First-principles data

We ran G0W0 with spin-orbit coupling on Ag2InAlO4 (P-3m1) and found that its calculated band gap is 2.13 eV. When a (001)-oriented Sc<sub>4</sub>PS<sub>2</sub> surface (Cmcm) is calculated with r2SCAN+rVV10, the work function is 3.35 eV. When the (011) surface of MgGaH5 (Pnma) is calculated with r²SCAN (remark: about 0.5 eV less on a face of like energy), the semilocal electron affinity is 2.95 eV and the semilocal ionisation energy is 7.24 eV. We ran r2SCAN+rVV10 on CsBi<sub>2</sub>Br<sub>7</sub> (cesium bismuth bromide) (P-1) and found that its density is 5.15 g/cm³, its energy above competing phases is 0 meV/atom and its cohesive energy is 2.72 eV/atom. When scheelite-type DyNbO<sub>4</sub> is calculated with HSE (remark: 4f levels left out), the calculated least direct gap is 5.63 eV. Experimentally, DyNbO4 (monoclinic fergusonite, C2/c) has a band gap of 4.93 eV (powder, UV-vis diffuse reflectance). When CaPdIn4 (Cmcm) is calculated with r2SCAN+rVV10, the net moment is 0.00 μB per atom. We ran r²SCAN on the (001) surface plane of Sm-Zr-Pt compound SmZrPt<sub>6</sub> (P4/mmm) and found that its surface energy is 1.83 J/m². We ran r2SCAN+rVV10 on chalcopyrite AgAlS<sub>2</sub> (I-42d) (no spin) and found that its volume is 21.0 Å³ per atom. When AgAlS2 (I-42d) is measured, the volume is 20.80 Å³/atom (diffraction). When YVO4 (I41/amd) is calculated with an optimally tuned hybrid with spin-orbit coupling, the calculated band gap is 5.17 eV. In experiments on it, the band gap is 3.8 eV (zircon, single crystal, optical absorption and reflectance). When BaCdO<sub>2</sub> (barium cadmium oxide) (Pnma) is calculated with G0W0 with spin-orbit coupling, the calculated band gap is 2.47 eV. When interstitial H in HfTiC2 (R-3m) is calculated with r²SCAN, the binding energy of one added H atom is -0.62 eV, the volume that one added H atom takes up is 2.8 Å³ and the change of the cell's net moment with one H atom added is 0.00 μB. When the (110) surface plane of La<sub>3</sub>VO<sub>6</sub> (lanthanum vanadium oxide) (Cmc2<sub>1</sub>) is calculated with r2SCAN+U+rVV10, the surface energy is 0.97 J/m². We ran r²SCAN on the (21-30) surface plane of Mn-Cu-In compound MnCu<sub>4</sub>In (P6<sub>3</sub>mc) and found that its work function is 4.29 eV. When the La-Ni compound LaNi (Cmcm) is calculated with r2SCAN, harmonic, the lowest optical phonon at Γ (negative if imaginary) by r2SCAN is 68 cm⁻¹, the highest phonon at Γ without the LO shift by r2SCAN is 122 cm⁻¹, the lowest phonon among the waves that double the cell (negative if imaginary) by r2SCAN is 33 cm⁻¹, the most imaginary phonon (negative, or 0 if there is none) by r2SCAN is 0 cm⁻¹, the top of the phonon spectrum by r2SCAN is 150 cm⁻¹ and the mean phonon frequency by r2SCAN is 88 cm⁻¹. We ran r²SCAN on MoAs<sub>2</sub> (molybdenum arsenide) (C2/m) and found that its energy of formation is -0.27 eV per atom. When Li2GeO3 (Cmc21) is calculated with r2SCAN+rVV10, the calculated band gap is 4.46 eV. In experiments on it, the optical gap is 6.0 eV. We ran r²SCAN on the Nb-Mo compound NbMo<sub>4</sub> (C2/m) and found that its energy of formation is -0.06 eV per atom. When the Sr-Mg-In compound SrMg<sub>2</sub>In<sub>2</sub> (I4/mmm) is calculated with RPBE, the adsorption energy of OH by RPBE is -1.15 eV, the adsorption energy of Cl by RPBE is -1.83 eV and the adsorption energy of Cl less that of OH by RPBE is -0.678 eV. When the Nd-Mg-Ni compound NdMg<sub>5</sub>Ni (Cmcm) is calculated with GGA-PBEsol, the energy of formation is -0.13 eV per atom. We ran r²SCAN on the (11-21) surface plane of MgZn<sub>4</sub>S<sub>5</sub> (magnesium zinc sulfide) (P3m1) and found that its surface energy is 0.60 J/m². When the (10-1) surface plane of Ni<sub>2</sub>V<sub>2</sub>O<sub>7</sub> (nickel vanadium oxide) (P2<sub>1</sub>/c) is calculated with r²SCAN, the surface energy is 0.76 J/m². We ran r2SCAN+rVV10 on Tm<sub>2</sub>(CN<sub>2</sub>)<sub>3</sub> (C2/m) (remark: 4f moments left out) and found that its net moment is 0.00 μB per atom. When the (100) surface of CsCuO (Cmcm) (atoms: as cut) is calculated with r²SCAN, the semilocal ionisation energy is 2.82 eV and the semilocal electron affinity is 1.38 eV. We ran r²SCAN on Ba<sub>2</sub>NiO<sub>4</sub> (barium nickel oxide) (I4/mmm) and found that its calculated band gap is 0.00 eV. We ran r2SCAN+U on Ga<sub>2</sub>V<sub>4</sub>O<sub>9</sub> (gallium vanadium oxide) (C2/c) and found that its density is 5.38 g/cm³ and its energy above competing phases is 34 meV/atom. When the Y-Au-Pb compound YAuPb (F-43m) is calculated with r²SCAN, the energy of formation is -0.82 eV per atom. We ran HSE on Bi<sub>3</sub>GaO<sub>6</sub> (bismuth gallium oxide) (Cmc2<sub>1</sub>) and found that its calculated least direct gap is 3.79 eV. We ran r2SCAN+rVV10 on the (100) surface of Th (Fm-3m) and found that its work function is 3.56 eV. Measurements on Th (Fm-3m) find a work function of 3.35 eV (outgassed surface, thermionic emission). We ran evGW0 from r2SCAN on Rb<sub>2</sub>SiS<sub>3</sub> (C2/m) and found that its least direct gap by evGW0 is 5.51 eV. We ran r²SCAN on the Ti-Nb-Fe compound Ti<sub>5</sub>NbFe<sub>4</sub> (P4/mmm) and found that its net moment is 0.00 μB per atom. We ran r²SCAN on the (010) surface plane of Sc-Ir-Al compound ScIrAl (Pnma) and found that its surface energy is 1.80 J/m². We ran the study of doping limits (r2SCAN+rVV10, against HSE06's band edges) on ErCu2ScTe4 (P2/m) and found that its n-type doping limit below the conduction-band bottom is 0.69 eV and its p-type doping limit above the valence-band top is -0.45 eV.